Calculated properties

When CuTi (P-6m2) is calculated with LDA, the density of states within about 0.2 eV of the Fermi energy is 0.986 states/eV per atom, the Fermi velocity averaged over the Fermi surface is 3.040 10⁵ m/s, the C11 is 135.5 GPa, the C12 is 165.3 GPa, the C13 is 94.79 GPa and the C33 is 287.2 GPa.

When SnLaLi2 (Fm-3m) is calculated with RPBE+D3, the E_form is -0.54 eV/atom.

In the lab, Mg0.25Zn0.75O (alloy, P63mc) shows a band gap of 3.83 eV (film, optical absorption). We ran HSE06@PBE on ordered Mg0.25Zn0.75O (Pmm2) (under 10 GPa) and found that its calculated min. direct gap is 3.197 eV.

When Al3Ga3P4As2 (Pmm2) is calculated with PET-OMat-S (machine-learned potential), the Debye temperature ΘD from the average sound velocity is 417.6 K.

When Al3GaP3As (R3m) (+2% axial strain in the [0001] direction) is calculated with MACE-MPA-0+D3(BJ) (machine-learned potential), the volume is 21.0 Å3/atom.

When Co4WTi (R-3m) is calculated with r2SCAN, the calculated bandgap energy is 0.00 eV.

We ran LDA on Al6NiCoRu4 (Cmmm) (+2% biaxial strain parallel to (001)) (remark: doubtful) and found that its density of states within about 0.4 eV of the Fermi energy is 0.550 states/eV per atom and its maximum spin magnetic moment on a single atom is 0.001 Bohr magnetons.

Experiment gives Al0.75Ga0.25N (alloy, wurtzite, P63mc) a band gap of 5.25 eV (film, 300 K, deep-UV photoluminescence). We ran PBE on ordered Al0.75Ga0.25N (Pm-3m) (under 9 GPa) and found that its calculated min. direct gap is 2.320 eV.

We ran PBE on ZnPbSSe (P3m1) and found that its volume is 29.2 Å3/atom.

When Co2Ta (Fd-3m) (+0.5% biaxial strain parallel to (111)) is calculated with LDA, the density of states within about 0.2 eV of the Fermi energy is 1.466 states/eV per atom, the degree of spin polarisation around EF is -11.01 % and the maximum spin magnetic moment on a single atom is 0.250 Bohr magnetons.

We ran MACE-MPA-0+D3(BJ) (machine-learned potential) on SnHfS2Se2 (P3m1) (under 2 GPa) and found that its volume is 22.2 Å3/atom.

When CdSn3Cu2O6 (P4mm) is calculated with rev-vdW-DF2, the calculated bandgap energy is 0.00 eV.

When HfTaNb5N7 (Cm) is calculated with PBEsol, the density of states within about 0.4 eV of the Fermi energy is 0.348 states/eV per atom.

When GaBePt2 (Fm-3m) is calculated with PBEsol, the lowest Γ-point phonon frequency excluding acoustic modes (imaginary reported as negative) is 96.24 cm^-1.

As measured, unstrained CuSr2O3 (single-chain cuprate, Immm) has a band gap of 1.5 eV. When CuSr2O3 (Immm) (-1.5% axial strain in the [010] direction) is calculated with PBEsol, the calculated bandgap energy is 0.00 eV.

When GeGa2Te4 (R3m) ((0001) plane strained biaxially by +1.6%, remaining dimensions unchanged) is calculated with LDA (remark: doubtful), the density of states within about 0.2 eV of the Fermi energy is 0.253 states/eV per atom.

Measurements on Ni (bcc, Im-3m) find a saturation moment per atom of 0.52 μB (film under 3.5 nm thick on GaAs(001)). We ran LDA on Ni (Im-3m) and found that its net magnetic moment μ is 0.00 μB/atom.

When CdHg6Li (P4/mmm) is calculated with optB86b-vdW, the volume is 23.0 Å3/atom.

When CdI2-type HfSe2 (-0.5% biaxial strain parallel to (0001)) is calculated with LDA, the lowest Γ-point phonon frequency excluding acoustic modes (imaginary reported as negative) is 94.99 cm^-1.

We ran PBE on ordered W0.5Mo0.5Co3 (P-6m2) (+2% axial strain in the [11-20] direction) and found that its lattice constant a is 5.104 Å, its lattice constant c is 4.071 Å, its density ρ is 11.31 g/cm3, its average nearest-neighbor distance ⟨dNN⟩ is 2.498 Å, its shortest bond length from Co to its first coordination sphere is 2.477 Å and its distance from Co to its farthest first-shell neighbor is 2.689 Å.

When V3NbO8 (Cm) is calculated with PBEsol, the E_form is -2.48 eV/atom.

When Pd4Ge2Si3 (Amm2) is calculated with r²SCAN+rVV10 (remark: doubtful: it includes the strain energy of another functional's geometry), the E_form is -0.14 eV/atom.

Experimentally, unstrained NbLiO3 (R3c) has a smallest direct gap of 3.9 eV (single crystal, 298 K, direct transition). When NbLiO3 (P4mm) (+1.12% [001]/[110] shear strain) is calculated with GW (G₀W₀@PBE), the calculated min. direct gap is 4.214 eV.

When RuNi3N (C2/m) is calculated with PBE, the Ni-site bond distance averaged over the first neighbor shell is 1.885 Å.

We ran PBEsol on VSe (Cmcm) and found that its maximum spin magnetic moment on a single atom is 1.951 Bohr magnetons.

We ran PBEsol on TiHfPb2O6 (Fm-3m) (+0.75% biaxial strain parallel to (001)) and found that its volume is 13.0 Å3/atom.

When PbBaOS (R3m) (-1% axial strain in the [0001] direction) is calculated with LAK, the calculated min. direct gap is 2.529 eV.

When ordered CdSe0.75S0.25 (Pm-3m) is calculated with PBEsol (remark: doubtful), the density of states within about 0.2 eV of the Fermi energy is 0.154 states/eV per atom.

When SnGe (P63mc) (+0.8% uniaxial strain along [11-20]) is calculated with GFN1-xTB (tight binding) (remark: without LO-TO splitting), the top zone-centre optical mode is 235 cm^-1.

We ran PBEsol+D3(BJ) on CsPbCl2Br (P4/mmm) and found that its volume is 36.0 Å3/atom.

We ran HSE06 on TiHf2GeO8 (P2/m) and found that its calculated min. direct gap is 3.846 eV.

When LiHf5 (P-62m) is calculated with PBEsol, the volume is 20.7 Å3/atom.